SevenNet-l3i5 (machine-learned potential) gives monoclinic RuCoGa2 (space group C2/m) a highest zone-centre vibration of the computed cell of 263.1 cm⁻¹.
DFT-PBEsol gives monoclinic Zr4CN2O (space group P2/m) (cell parameters taken from Ti4CN2O) a resistivity at 300 K of 8.2 μΩ cm.
PET-OMAD-S (machine-learned potential) predicts that monoclinic BaSb (space group C2/m) (remark: without LO-TO splitting) has a highest zone-center phonon of 160 cm-1.
PET-OMat-S+D3(BJ) (machine-learned potential) gives marcasite-type RuAs2 (space group Pnnm) (+2% strain applied along the [001] axis) a volume of 16.9 Å³/atom. In the lab, unstrained RuAs2 (Pnnm) shows a volume of 16.61 Å³/atom (diffraction).
rVV10 gives orthorhombic TaWV2S8 (space group Pmm2) (under biaxial strain of +0.8% in the (010) plane) a volume of 19.0 Å³/atom.
DFT-PBEsol predicts that tetragonal TiIrAl5 (space group P4/mmm) (remark: without LO-TO splitting) has a highest zone-center phonon of 368 cm-1.
GFN1-xTB (tight binding) gives In2Al3P5 (space group Imm2) (remark: without LO-TO splitting) a highest zone-center phonon of 399 cm-1.
DFT-PBEsol predicts that monoclinic Y2GaSi (space group Pm) (remark: doubtful: it relaxed to a cell whose proportions differ from the given one's by over 8%) has a volume of 22.1 Å³/atom.